First-principles data

## Hf3Nb3Al2C4 (P3m1), at 4 GPa
SevenNet-0 (machine-learned potential) results
atomic volume: 14 A^3/atom

## HfTi4N5 (Immm), at 16 GPa
GFN1-xTB (tight binding) results
atomic volume: 9 A^3/atom

## In2SbAs (P-4m2), 22% unlike-species pairs, P-4m2 ordering
DFT-PBE results
atomic volume: 33 A^3/atom

## LaYAl2O6 (P3m1)
MACE-MPA-0 (machine-learned potential) results
atomic volume: 12 A^3/atom

## CoNiC2O6 (R-3), under biaxial strain of -1.6% in the (10-10) plane
DFT-PBE results
atomic volume: 9 A^3/atom

## VPdGe (P4/nmm)
PET-OMAD-S (machine-learned potential) results
atomic volume: 14 A^3/atom

## hexagonal ZnTe (P63mc), P = 4 GPa
DFT (LDA) results
atomic volume: 25 A^3/atom
measured: ZnTe (P63mc) at ambient pressure: volume = 27.59 Å³/atom (diffraction)

## natrite (Na2CO3), under biaxial strain of +3% in the (010) plane
DFT-PBE results
atomic volume: 13 A^3/atom
measured: unstrained Na2CO3 (C2/m): volume = 11.56 Å³/atom (295 K, diffraction)

## MnGa2PbO6 (P-6m2)
DFT-PBEsol results
atomic volume: 12 A^3/atom

## Cs4BiTaH12 (P-3m1)
PET-MAD-S 1.6+D3(BJ) (machine-learned potential) results
atomic volume: 18 A^3/atom

## In5Ga3Se6S2 (P3m1), -0.8% uniaxial deformation along [0001]
PET-MAD-S 1.6+D3(BJ) (machine-learned potential) results
atomic volume: 27 A^3/atom

## Fe3Pt6Ni2Ag (C2/m), under biaxial strain of +1.2% in the (010) plane
SevenNet-0 (machine-learned potential) results
atomic volume: 14 A^3/atom

## WNb3S7Se (P3m1), P = 3 GPa
GFN1-xTB (tight binding) results
atomic volume: 16 A^3/atom

## La2Co3 (Cmce), under biaxial strain of -2% in the (001) plane
PET-OMat-S (machine-learned potential) results
atomic volume: 19 A^3/atom
measured: unstrained La2Co3 (Cmce): volume = 19.59 Å³/atom (diffraction)

## In3BN4 (P3m1)
SevenNet-l3i5 (machine-learned potential) results
atomic volume: 14 A^3/atom

## Cu (Fd-3m)
PET-MAD-S 1.6 (machine-learned potential) results
atomic volume: 12 A^3/atom
measured: Cu (Fm-3m): volume = 11.60 Å³/atom (diffraction)

## NaLiTaNbO6 (R3), +3.6% uniaxial strain along [0001]
MACE-MPA-0+D3(BJ) (machine-learned potential) results
atomic volume: 12 A^3/atom

## Ba3RhNbO7 (I4mm), +2.4% biaxial strain in the (100) plane
DFT-PBEsol results
atomic volume: 15 A^3/atom

## CsPdIn (F-43m), at 1.5 GPa
DFT-PBE results
atomic volume: 33 A^3/atom

## CaYAl8 (Cmmm)
PET-OMat-S (machine-learned potential) results
atomic volume: 21 A^3/atom

## cubic perovskite YAlO3 (Pm-3m)
DFT-PBE results
atomic volume: 10 A^3/atom
measured: YAlO3 (P63/mmc): volume = 12.34 Å³/atom (diffraction)

## Ce3HfO8 (P4/mmm), P = 1.5 GPa
PET-OMat-S (machine-learned potential) results
atomic volume: 13 A^3/atom

## Sn3Si5 (Pmm2)
GFN1-xTB (tight binding) results
atomic volume: 25 A^3/atom

## NbNO (I41md)
SevenNet-l3i5+D3(BJ) (machine-learned potential) results
atomic volume: 13 A^3/atom
measured: NbNO (P21/c): volume = 10.65 Å³/atom (diffraction)

## CoNi2Si6 (Immm)
MACE-MPA-0 (machine-learned potential) results
atomic volume: 13 A^3/atom

## Li2Zn3Te4 (P-43m), under biaxial strain of -1.6% in the (111) plane
PET-MAD-S 1.6 (machine-learned potential) results
atomic volume: 26 A^3/atom

## Cd5MgS3Se3 (P3m1)
DFT-r2SCAN results
atomic volume: 27 A^3/atom

## Zn5S4Te (R-3m)
PET-MAD-S 1.6 (machine-learned potential) results
atomic volume: 18 A^3/atom

## HfZrCN (R3m)
CHGNet 0.3.0 (machine-learned potential) results
atomic volume: 12 A^3/atom

## InGaNSb (R3m)
DFT-PBEsol results
atomic volume: 21 A^3/atom

## Cd2SeTe (P-4m2)
DFT-r2SCAN results
atomic volume: 32 A^3/atom

## cubic perovskite PbHfO3
PBEsol+U results
atomic volume: 14 A^3/atom
measured: PbHfO3 (Pbam): volume = 14.12 Å³/atom (diffraction)